When GaAl₄N₂P₃ (space group I4̄m2, No. 119) (-2.4% biaxial strain parallel to (001)) is calculated with PBEsol, the computed band gap is 0.00 eV.

When SrMg₂N₂ (space group P3̄m1, No. 164) is calculated with HSE06, the computed min. direct gap is 2.870 eV.

When HgCd₄STe₄ (space group R3m, No. 160) is calculated with PBEsol, the atomic volume is 32.2 A^3/atom.

When TiNbN₂ (space group Pmma, No. 51) is calculated with SCAN, the DOS within ~0.2 eV of E_F is 0.476 states/eV per atom.

We ran PBEsol on CdZnGeO4 (space group Imma) and found that its modulus of rigidity (Hill average) is 60.57 GPa, its Young's modulus (Voigt–Reuss–Hill average) is 159.6 GPa, its polycrystalline Poisson's ratio ν (Hill average) is 0.318, its polycrystalline longitudinal elastic wave velocity v_l is 5.940 km/s and its transverse elastic wave velocity in the polycrystal is 3.071 km/s.

We ran r2SCAN on Y₃O₄Br (space group P4/mmm, No. 123) and found that its atomic volume is 17.2 A^3/atom.

When HfTeSe (space group C2/m, No. 12) is calculated with rVV10 (remark: without LO-TO splitting), the highest-frequency Γ mode without LO–TO splitting is 193 1/cm.

When CaNiAsN (space group P4/nmm, No. 129) is calculated with HSE06, the lowest optical-branch frequency at the BZ center (negative for an imaginary mode) is 135.8 1/cm.

When Sc2ZnIn (space group P4/mmm) (+6.75% shear strain between [100] and [001]) is calculated with r2SCAN, the lowest optical-branch frequency at the BZ center (negative for an imaginary mode) is 100.8 1/cm.

We ran HSE06 on CaBi2ZrO6 (space group R3) (at 3 GPa) and found that its computed min. direct gap is 4.379 eV.

When Hf₆CNO (space group P312, No. 149) ([11̄00] axis strained uniaxially by -3%) is calculated with PET-OMAD-S (machine-learned potential), the atomic volume is 14.9 A^3/atom.

When RbK2NaI4 (space group P2/m) is calculated with PET-MAD-S 1.6 (machine-learned potential), the K_0 is 13 GPa.

We ran LDA on SrRu₂O₆ (space group P3̄1m, No. 162) (-3% biaxial strain parallel to (0001)) (remark: without LO-TO splitting) and found that its highest-frequency Γ mode without LO–TO splitting is 654 1/cm. Experimentally, unstrained SrRu2O6 (layered hexagonal, Ru honeycomb, P-31m) has a highest zone-centre phonon of 632.5 cm⁻¹ (powder, 300 K, polarized Raman).

When Nb₅Fe (space group Cmmm, No. 65) is calculated with HSE06, the atomic volume is 16.5 A^3/atom.

We ran HSE06 on Mg₂CdO₃ (space group P3̄m1, No. 164) and found that its atomic volume is 10.6 A^3/atom.

We ran HSE06 on Cu₂CdTiS₄ (space group I4̄2m, No. 121) and found that its computed band gap is 1.76 eV.

We ran r2SCAN on Ta5Co (space group Cmmm) and found that its length of lattice vector a is 4.510 Å, its unit-cell edge length b is 9.966 Å, its cell length c is 4.495 Å, its mass density is 15.84 g/cm^3 and its mean distance to the closest neighbouring atom is 2.754 Å.

When Ta2WMoN4 (space group Pmm2) is calculated with WC, the DOS within ~0.2 eV of E_F is 0.392 states/eV per atom.

When In₆GaP₂As₅ (space group R3m, No. 160) is calculated with r2SCAN, the atomic volume is 26.9 A^3/atom.

When Al4Se3SCl4 (space group P1) is calculated with r2SCAN+D3(BJ), the heat of formation is -1.41 eV per atom.

When BaZn₂AgSi (space group I4mm, No. 107) (cell parameters taken from BaMg₂AgSi) is calculated with SOGGA, the DOS within ~0.2 eV of E_F is 0.420 states/eV per atom.

When Sn7Se4Te3 (space group R3m) is calculated with MACE-MPA-0 (machine-learned potential), the K_0 is 42 GPa.

We ran LDA on CaMgZnAl (space group F4̄3m, No. 216) (external pressure of 3 GPa) (remark: without LO-TO splitting) and found that its highest-frequency Γ mode without LO–TO splitting is 286 1/cm.

We ran BEEF-vdW on CdZn₃SeTe₃ (space group R3m, No. 160) (external pressure of 8 GPa) and found that its atomic volume is 26.3 A^3/atom.